- ordered Nb0.75Ta0.25Mo in P4/mmm: DFT (r2SCAN) cell volume per atom 16.7 A^3/atom
- Hf-Mn-Ga compound HfMn2Ga5 in I4/mmm, non-spin-polarized: vdW-DF-cx (remark: doubtful: it includes the strain energy of another functional's geometry) energy relative to the FM-initialized state 451.9 meV per Mn atom
- As1 C2 Ga1 Nb4 in P-6m2: DFT (r2SCAN) cell volume per atom 14.4 A^3/atom
- ordered NbMo2.5W2.5 in P2/c, -0.5% (001) biaxial strain: DFT (r2SCAN) density of states N(E) averaged over approximately EF ± 0.4 eV 0.456 states/eV per atom, E_strain 1.402 meV/atom, mean biaxial stress (tension positive) -2.737 GPa
- Zr6RuO (zirconium ruthenium oxide) in P-1: DFT-PBEsol density of states N(E) averaged over approximately EF ± 0.2 eV 0.621 states/eV per atom
- ordered MoS0.5Se1.5 in P3m1: HSE06+D3(BJ) computed lowest direct band-gap energy E_dir 1.540 eV
- 3R-ScCuO2, +4.5% (0001) biaxial strain: CHGNet 0.3.0 (machine-learned potential) cell volume per atom 13.9 A^3/atom; vs experimental value: unstrained ScCuO2 (R-3m): volume = 12.75 Å³/atom (diffraction)
- Sr3Ca3As4N2 in P-62m: DFT-PBEsol cell volume per atom 24.0 A^3/atom